First-principles data

We ran SCAN+rVV10 on Zr₃S₂Se₂Te₂ [C2/m] and found that its volume is 27 Å^3/atom.

We ran SevenNet-l3i5 (machine-learned potential) on Bi₂Ba₂O₅ [P4/mmm] and found that its volume is 19 Å^3/atom.

When TaPd [P4/mmm] is calculated with r²SCAN+rVV10, the volume is 16 Å^3/atom.

We ran HSE06 on Hf₂YN₃ [I4/mmm] and found that its volume is 12 Å^3/atom.

When AlCuI₄ [I4̄] is calculated with N12 (remark: doubtful: it relaxed to a cell whose proportions differ from the given one's by over 8%), the volume is 41 Å^3/atom.

We ran vdW-DF-cx on TaNb3Se2 [P4mm] (-3% biaxial strain in the (001) plane) and found that its volume is 18 Å^3/atom.

When GaNaRb₂I₄ [P2/m] (at a pressure of 2 GPa) is calculated with LDA, the volume is 35 Å^3/atom.

When Ni₂B [I4/mcm] is calculated with PBEsol, the volume is 8 Å^3/atom. As measured, Ni2B (I4/mcm) has a volume of 8.82 Å³/atom (diffraction).

We ran HSE06 on scheelite VLuO₄ (at a pressure of 10 GPa) and found that its volume is 11 Å^3/atom. In the lab, VLuO4 (I41/amd) at ambient pressure shows a volume of 12.80 Å³/atom (298 K, diffraction).

When Sn₂PtPdS₈ [P1̄] is calculated with r²SCAN+D3(BJ), the volume is 21 Å^3/atom.

When ordered AlP₀.₈Sb₀.₂ [I4̄] (-3% (001) biaxial strain) is calculated with GFN1-xTB (tight binding), the volume is 21 Å^3/atom.

When ordered Ge₀.₅Sn₀.₅S₁.₅Te₀.₅ [P3m1] is calculated with rev-vdW-DF2, the volume is 23 Å^3/atom.

When SnCu₂Te₃ [Imm2] is calculated with r2SCAN, the volume is 29 Å^3/atom.

When SrLi₄Sb₂ [R3̄m] is calculated with rev-vdW-DF2, the volume is 23 Å^3/atom.

We ran PBEsol+U on Cu2Ga2O5 [R3m] and found that its volume is 11 Å^3/atom.

When CsCuS [Cmcm] (+2.4% uniaxial strain along [010]) is calculated with r2SCAN, the volume is 34 Å^3/atom.

When WV₃Ta₂ [R3̄m] is calculated with LDA, the volume is 15 Å^3/atom.

When BI₃ [P6₃/m] (at a pressure of 4 GPa) is calculated with r²SCAN+D3(BJ), the volume is 30 Å^3/atom. Experiment gives BI3 (P63/m) at ambient pressure a volume of 38.96 Å³/atom (diffraction).

When HfZrGe2O8 [Cmmm] is calculated with PBEsol, the volume is 11 Å^3/atom.

We ran HSE06 on NbTaGe₃As [Cm] and found that its volume is 18 Å^3/atom.

We ran PBEsol on ordered K₂Te₀.₅Se₀.₅ [P4/mmm] and found that its volume is 40 Å^3/atom.

When RhMoHfTa [P4mm] is calculated with HSEsol, the volume is 16 Å^3/atom.

When Nb4W5 [P-3m1] is calculated with optB88-vdW, the volume is 17 Å^3/atom.

When In₂AsN [P4/mmm] (at a pressure of 8 GPa) is calculated with r2SCAN, the volume is 17 Å^3/atom.